Simulation summary

rock-salt RbBr, at 4.5 GPa by GW (G₀W₀@PBE) => calculated electronic band gap 7.22 eV [experimental value: RbBr (Fm-3m) at ambient pressure: optical gap 6.6 eV (lowest absorption peak)]
cubic GaP, +1.6% biaxial strain in the (001) plane, other dimensions held by GW (G₀W₀@LDA) => calculated electronic band gap 2.13 eV [experimental value: GaP (F-43m): band gap 2.24 eV (p-type)]
zinc-blende ZnSe (space group F-43m, cubic), -1.6% uniaxial strain along [001] by r2SCAN => calculated electronic band gap 1.92 eV [experimental value: unstrained ZnSe (F-43m): band gap 2.6 eV (300 K)]
calcite LuBO3 (space group R-3c) by PBEsol => calculated electronic band gap 4.96 eV
BAlP2 (space group P3m1, trigonal) by GW (G₀W₀@PBE) => calculated electronic band gap 1.08 eV
rock-salt SrO, at 3 GPa by PBE0@PBE => calculated electronic band gap 5.74 eV [experimental value: SrO (Fm-3m) at ambient pressure: band gap 5.8 eV]
macedonite (PbTiO3), +1.6% biaxial strain in the (001) plane by HSE06 => calculated electronic band gap 2.87 eV
Sc2C (space group P-3m1) by PBEsol => calculated electronic band gap 0.00 eV
HfTa2CN2 (space group P3m1, trigonal) by PBE => calculated electronic band gap 0.00 eV
BePd (space group Pm-3m, cubic), on the lattice of BeNi by PBE => calculated electronic band gap 0.00 eV
B4Sb3P (space group P-43m, cubic) by HSE06@PBE => calculated electronic band gap 1.33 eV
AlAs (space group F-43m), on the lattice of AlP by GW (G₀W₀@PBE) => calculated electronic band gap 1.90 eV [experimental value: unstrained AlAs (F-43m): band gap 2.16 eV]